DFT results

Formula, Symmetry, Case, Method, Remark, m_e* [mₑ], observed
cubic calcium fluoride, -, "biaxially strained by -1.5% in the (001) plane, cell otherwise fixed", PBEsol, -, 0.55, -
rocksalt barium telluride, "Fm-3m, #225", uniaxial [110] strain of -1.5%, WC, doubtful, 0.35, -
rocksalt strontium selenide, "Fm-3m, #225", uniaxial [001] strain of -0.75%, optB86b-vdW, doubtful, 0.38, -
CsAu3Te2, "P-3m1, #164", in the unit cell of CsAu3Se2, r2SCAN, -, 0.26, -
zincblende cadmium selenide, -, +2.4% isotropic strain within the (111) plane, WC, -, 0.04, "CdSe (F-43m): electron mass 0.119 m_e (film, doped, 10.5 nm, 4.2 K, cyclotron resonance)"
NaNCO, "R3m, #160", -0.75% isotropic strain within the (0001) plane, PBEsol, -, 0.64, -
HfSiC2, "P3m1, #156", -, PBE, -, 0.34, -
Li8Se3O, Pm-3m, -, PBEsol, -, 0.43, -